PBEsol gives Si substituting for O (next to 1 Ni) in NiBa3O4 (R-3c) (12.5% Si doping) (remark: doubtful: the moment doesn't fit the electron count, so bands are partly filled on this k-mesh) a M_tot per cell of 2.143 μB and a maximum local spin moment of 1.226 μB.

PBEsol+DMFT gives the (110) surface of RhCoZnAl (F-43m) (6.2 Å film) a largest screened d-shell local moment in the paramagnetic phase of 0.958 μB, a max. instantaneous d moment of 1.555 μB and a quasiparticle mass renormalization of 2.695.

PBEsol gives a (110)-oriented surface of CuAuYMg (F-43m) (7.1 Å thick layer) a surface energy γ of 1.12 J m⁻².

PBEsol predicts that a slab cut parallel to the (11-20) plane of ScKSe2 (~14 Å thick, indexed on the ordered crystal's axes, outermost K replaced by Rb) has an E_vac − E_VBM of 4.04 eV.

HSE06 gives Cd substituting for Y (next to 1 Sn and 5 Te) in SnY4Te4 (C2/m) (4.17% Cd doping) an electronic density of states near the Fermi level (within about 0.4 eV) of 0.109 states/eV per atom.

mTASK predicts that a neutral Mn vacancy in Rb3Mn2Br7 (I4/mmm) (24-atom cell) (remark: not the ground state) has a M_tot per cell of 13 μB and a maximum local spin moment of 4.493 μB.

PBEsol gives the (010) surface of Ag2Te3 (Immm) (8.7 Å film) an electronic density of states near the Fermi level (within about 0.2 eV) of 0.301 states/eV per atom.

MACE-MPA-0 (machine-learned potential) predicts that ordered Cs0.5K0.25Rb0.25InO (P1) has an aggregate shear-wave velocity VS of 1.397 km s⁻¹ and a θD from the mean sound velocity of 151.9 K.

PBEsol gives a (100)-oriented surface of IrV9 (C2/m) (6.0 Å thick layer) a ⟨dNN⟩ of 2.460 angstrom, a film thickness t from the outermost nuclear positions of 4.642 angstrom and a shortest interatomic distance d_min of 2.375 angstrom.

PET-OMat-S (machine-learned potential) predicts that rock-salt cobalt monocarbide has a G_Hill of 69.76 GPa, a Young's modulus (Voigt–Reuss–Hill average) of 195.3 GPa, a C11 of 538.6 GPa, a C12 of 218.6 GPa, a C44 of 36.95 GPa and a Poisson's ratio νH in the Hill approximation of 0.400.

HSE06 predicts that a (100)-oriented surface of InMg2Ca8 (Imm2) (8.2 Å thick layer) (remark: doubtful: it includes the strain energy of another functional's geometry) has a surface energy γ of 0.53 J m⁻².

LDA predicts that a neutral W vacancy (site 2 of 2) in W2Ir5Pt (Amm2) (32-atom cell) has an electronic density of states near the Fermi level (within about 0.4 eV) of 0.593 states/eV per atom.

r2SCAN+SOC predicts that neutral W on the Se site (site 6 of 6) in a sheet of WZrPdSe6 (relative to the pure elements, supercell of 27 atoms) (remark: doubtful: it includes the strain energy of another functional's geometry) has an energy of formation of 3.98 eV.

PET-OMat-S (machine-learned potential) predicts that a neutral B interstitial in Ga4BAs5 (I-4) (relative to the pure elements, supercell of 40 atoms) has an energy of formation of 2.71 eV.

HSE06 gives a (110)-oriented surface of In3Ag7 (C2/m) (8.1 Å thick layer) a computed band-gap energy of 0.00 eV.

r²SCAN predicts that Si substituting for Co (6-fold site) in Co7Ti4Ge6 (Im-3m) (1 out of 14) has a lattice constant a of 7.649 angstrom, an average distance from the impurity site to the 6 nearest atoms of 2.474 angstrom and a relative change in volume per atom of 2.245 %.

optB88-vdW gives β-magnesium molybdate a computed widest band gap in the vicinity of the Fermi level of 3.617 eV and a computed energy gap between occupied and unoccupied states of 3.617 eV. Experiment gives it a band gap of 4.97 eV (single crystal, optical absorption edge).

r²SCAN gives a neutral O-site vacancy (next to 2 Bi) in Bi4BaO6Cl2 (I4/mmm) (simulation box of 26 atoms) an electronic density of states near the Fermi level (within about 0.4 eV) of 0.093 states/eV per atom.

MACE-MPA-0 (machine-learned potential) predicts that Fe substituting for Ni (site 2 of 3) in Ni7W (P-6m2) (1 out of 21) has a substitutional energy of 0.10 eV.

r2SCAN+D3(BJ) gives indium monosulfide (InS) (R-3m) an atomic volume of 26.5 Å^3/atom. In the lab, InS (Pnnm) shows a volume of 23.29 Å³/atom (diffraction).

PBEsol predicts that Ni3V (Pmmn) (remark: without LO-TO splitting) has a highest-frequency Γ mode without LO–TO splitting of 296 cm⁻¹.

HSE12s gives the (001) surface of Ag2CuIn4 (C2/m) (5.4 Å film) a vacuum work function of 4.19 eV.

r2SCAN+rVV10 gives a (100)-oriented surface of titanium monosilicide (TiSi) (Cmmm) (5.4 Å thick layer) (remark: doubtful: it includes the strain energy of another functional's geometry) a surface energy γ of 1.86 J m⁻².

PBEsol predicts that a (001)-oriented surface of SnFe8 (I4/mmm) (3.6 Å thick layer) has a surface energy γ of 2.42 J m⁻².